Computed values

crystal; space group; functional; volume [Å³ per atom]; measured
Ba2Cu4USe6; No. 14; r2SCAN; 23.7; -
C16H8Cl2Cu2N4O2; No. 2; r2SCAN+rVV10; 10.2; volume = 10.80 Å³/atom (291 K, diffraction)
C15H14N4O6; P-1; r2SCAN+rVV10; 9.2; -
K8Tl11; No. 167; r2SCAN; 39.5; -
C12H14CuF3O2; No. 2; r2SCAN+rVV10; 9.4; -
Cs4Ag3F10; No. 139; r2SCAN; 18.7; -
Ca4InSn2; No. 166; r2SCAN; 31.3; -
C10H11F3O2S; No. 4; r2SCAN+rVV10; 9.6; -
Ti5Si3B; P63/mcm; r2SCAN; 13.9; -
ScHfRuRh; No. 216; r2SCAN; 16.7; -
Ti2CSb; R-3m; r2SCAN; 15.2; -
ZrNbGeC; No. 164; r2SCAN; 15.4; -
BaPdCl6; C2/c; r2SCAN+rVV10; 26.6; -
Na3Dy2HoS6; No. 12; r2SCAN; 22.5; -
BaLa3(BO3)4; R32; r2SCAN; 15.1; -
Mg8Rh2Pt; No. 12; r2SCAN; 17.4; -
Hf2Ni2GaBi; No. 122; r2SCAN; 18.3; -
FePd15Sn4; P4/mmm; r2SCAN; 15.7; -
Mg2CoRhSb2; No. 72; r2SCAN; 18.9; -
Cu2ZnIn; No. 123; r2SCAN; 14.5; -
InIrO4; I41md; r2SCAN; 11.8; -
K2TlHgBr5; No. 36; r2SCAN+rVV10; 34.5; -
Ba8NiAgAu2; No. 10; r2SCAN; 48.0; -
LaMgZn17; R3m; r2SCAN; 15.8; -